Task: estimate the PET-MAD-S 1.6 (machine-learned potential) result for AgNiAsCl in R3m (+1.5% biaxial strain in the (0001) plane).
Answer: E(ε) − E(0) 2.554 meV per atom and mean in-plane stress σ_∥ (positive = tensile) 1.457 GPa

Task: estimate the GGA-PBEsol result for LiAlF4 in Cmmm.
Answer: cell volume per atom 9.9 Å3/atom

Q: What does GLLB-SC give for Sn3Si3N8 in P-6?
A: The theoretical VBM–CBM gap is 2.99 eV.

Q: What does r2SCAN meta-GGA give for Li2AuBi in F-43m?
A: The formation enthalpy is -0.47 eV atom⁻¹.

Q: What does GGA-PBEsol give for ZrSiO4 in P2/c (8 GPa)?
A: The cell volume per atom is 10.7 Å3/atom.
Experiment gives ZrSiO4 (I41/amd) at ambient pressure a volume of 10.86 Å³/atom (diffraction).

Task: estimate the EAM (force field) result for W6Ag in Fmmm (biaxially strained by +1.6% in the (100) plane).
Answer: E(ε) − E(0) 11.20 meV per atom and mean in-plane stress σ_∥ (positive = tensile) 6.763 GPa

Q: What does DFT-LDA give for InScZnO4 in R3m (remark: doubtful)?
A: The hole effective mass (harmonic mean over directions) is 1.857 mₑ.

Task: estimate the DFT-LDA result for WHfS2Te2 in P-6m2 (biaxially strained by +1% in the (0001) plane).
Answer: density of states within about 0.2 eV of the Fermi energy 0.452 states/eV per atom

Q: What does LAK give for 2H-InAs?
A: The cell volume per atom is 30.0 Å3/atom.
As measured, InAs (F-43m) has a volume of 27.79 Å³/atom (diffraction).

Q: What does PET-MAD-S 1.6 (machine-learned potential) give for TiNbAlC in P-3m1 (+1.5% biaxial strain parallel to (0001), zero out-of-plane strain)?
A: The E(ε) − E(0) is 7.317 meV per atom and the mean in-plane stress σ_∥ (positive = tensile) is 5.312 GPa.

Q: What does DFT-LDA give for 3R-TaS2 in R3m?
A: The cell volume per atom is 18.1 Å3/atom.
In the lab, TaS2 (Fmm2) shows a volume of 35.06 Å³/atom (diffraction).

Q: What does MACE-MPA-0 (machine-learned potential) give for WRuCo6 in P-6m2?
A: The elastic stiffness constant C44 is 108.3 GPa.